Computed values

Task: estimate the AM05 result for MgAs₂O₆ (P3̄1m, #162) (-2.4% uniaxial strain along [11-20]).
Answer: strain-induced change in total energy 5.820 meV atom⁻¹ and applied uniaxial stress (σ > 0 for tension) -7.226 GPa

Task: estimate the r²SCAN result for Mg₂Pb₂STe₂Se (Amm2, #38).
Answer: ρ 5.834 g/cm^3, nearest-neighbor distance averaged over all atoms 2.690 Å, a 4.213 Å, unit-cell edge length b 11.58 Å, lattice constant c 9.673 Å and average of the 4 shortest interatomic distances from the Pb site 3.074 Å

Q: What does optB86b-vdW+U give for Mg2Bi2O7 (C2/m)?
A: The calculated direct gap E_g,dir is 0.439 eV.

Task: estimate the r²SCAN result for NbHf (Cmmm, #65).
Answer: DOS near E_F (about ±0.2 eV) 1.543 states/eV per atom and average Fermi velocity 4.246 10⁵ m/s

Q: What does HSE give for Pt₂RuIrO₈ (Immm, #71) (remark: doubtful: the cell and its end members may not have kept one structure)?
A: The energy of mixing ΔE_mix (reference states: RuPtO₄ and IrPtO₄, both in space group Cmmm) is -77.75 meV atom⁻¹.

Q: What does Stillinger-Weber (force field) give for zinc-blende HgSe (F-43m) (+2% biaxial strain in the (110) plane)?
A: The mean atomic volume is 28.7 Å³ per atom.
Measurements on unstrained HgSe (F-43m) find a volume of 27.98 Å³/atom (diffraction).

Task: estimate the HSE result for SrCaGa (P4/nmm).
Answer: DOS near E_F (about ±0.2 eV) 0.690 states/eV per atom

Q: What does MACE-MPA-0 (machine-learned potential) give for Ga₆Ca₄O₁₃ (I4̄3m, #217) (on the lattice of Ca4Al6O13) (remark: without LO-TO splitting)?
A: The highest-frequency Γ mode without LO–TO splitting is 726 cm^-1.

Q: What does GGA-PBEsol give for Hg3Te2Cl2 (I213) (remark: without LO-TO splitting)?
A: The highest-frequency Γ mode without LO–TO splitting is 182 cm^-1.

Q: What does PET-MAD-S 1.6 (machine-learned potential) give for MgTi₂ (Cmcm, #63)?
A: The lowest q = 0 optical phonon frequency ν_opt (minus sign if imaginary) is 84.45 cm^-1.

Q: What does r²SCAN give for Hf2MoRu (P4/mmm)?
A: The ρ is 13.26 g/cm^3, the nearest-neighbor distance averaged over all atoms is 2.825 Å, the a is 4.631 Å, the lattice constant c is 3.236 Å and the average of the 8 shortest interatomic distances from the Hf site is 2.825 Å.

Task: estimate the r²SCAN result for Zn₃Rh₂La (P6/mmm, #191).
Answer: DOS near E_F (about ±0.2 eV) 0.484 states/eV per atom

Task: estimate the r²SCAN result for rhombohedral TaBiBa₂O₆ (-1% biaxial strain in the (10-10) plane).
Answer: lattice constant c 14.57 Å, ρ 8.083 g/cm^3, nearest-neighbor distance averaged over all atoms 2.170 Å, smallest first-neighbour distance of oxygen 1.990 Å, distance from O to its farthest first-shell neighbor 1.995 Å and ε_zz (z normal to the (101̄0) plane) 1.048 %

Q: What does GGA-PBEsol give for Mg₇BaO₈ (P6̄m2, #187)?
A: The formation energy per atom is -2.37 eV atom⁻¹.

Task: estimate the HSE result for Ti2NbRh3 (P4/mmm).
Answer: formation energy per atom -0.81 eV atom⁻¹

Task: estimate the PET-MAD-S 1.6 (machine-learned potential) result for Cu₃AsSe₃S (R3m, #160) (at 4 GPa) (remark: without LO-TO splitting).
Answer: highest-frequency Γ mode without LO–TO splitting 321 cm^-1